Simulation summary

With DFT (PBE), we obtain for Au2K5NaO2 (I4/mmm) (remark: doubtful: the cell and its end members may not have kept one structure) an energy of mixing ΔE_mix (reference states: K3AuO and Na3AuO, both in space group Pm-3m) of 8.703 meV atom⁻¹. With DFT (PBEsol), we obtain for anti-CdCl2-type cesium oxide (11-20) (4.1 Å thin film) an ionization energy of 2.15 eV. With DFT-LDA, we obtain for C4GeSi5 (Cm) a density of states within about 0.4 eV of the Fermi energy of 0.099 states/eV per atom. Calculations on CrGa2Mn (Fm-3m) with PET-OMat-S (machine-learned potential) yield a volume per atom of 13.6 Å^3/atom. With vdW-DF-cx, we obtain for beta-cobalt aluminide (110) (6.0 Å thin film) a work function of 4.95 eV. Calculations on the (001) surface of Na2CuInP2 (P-4m2) (21.3 Å film) with HSE06 hybrid DFT yield an ionization energy of 2.58 eV. Calculations on rhombohedral antimony selenide with SevenNet-l3i5+D3(BJ) (machine-learned potential) yield a volume per atom of 25.9 Å^3/atom. In experiments on Sb2Se3 (Pnma), the volume is 26.92 Å³/atom (diffraction). With vdW-DF-C09, we obtain for FeNi (P-6m2) (remark: doubtful: it includes the strain energy of another functional's geometry) an E_f of 0.03 eV atom⁻¹. With PET-MAD-S 1.6+D3(BJ) (machine-learned potential), we obtain for Bi2Sb2S3Se3 (Pm) an E_f of -0.40 eV atom⁻¹. Calculations on Mn2FeNi (P4/mmm) with MACE-MPA-0 (machine-learned potential) yield an E_f of 0.03 eV atom⁻¹. With rev-vdW-DF2, we obtain for a P_Se center (site 1 of 6) in NbS2Se6W3 (P3m1) (on 1 of 18 sublattice sites) an energy of substitution of 1.20 eV. Calculations on Sc2Co (I4/mcm) with SevenNet-l3i5 (machine-learned potential) yield an E_f of -0.29 eV atom⁻¹. Experimentally, it has a formation enthalpy of -80.09 kJ/mol (powder, direct synthesis calorimetry). With PET-MAD-S 1.6 (machine-learned potential), we obtain for a Ga_Al center (site 3 of 4) in Al9Ti2W (P4/mmm) (on 1 of 18 sublattice sites) an energy of substitution of 0.00 eV. Calculations on a Se_P center (next to 4 Si) in CuP3Si2 (P3m1) (on 1 of 12 sublattice sites) with DFT (PBEsol) yield a density of states within about 0.4 eV of the Fermi energy of 0.384 states/eV per atom. Calculations on a V_In[0] center in InLaPt4 (I-4m2) (biaxial ε∥ = +1% on (001), 24 atoms/cell) with DFT (PBEsol) yield a mean outward relaxation of the nearest neighbours around the defect of -0.020 Å and a max. displacement of host atoms of 0.242 Å. With r2SCAN meta-GGA, we obtain for the (0001) surface of Pb3Sn (P63/mmc) (11.3 Å film) a density of states within about 0.2 eV of the Fermi energy of 0.499 states/eV per atom.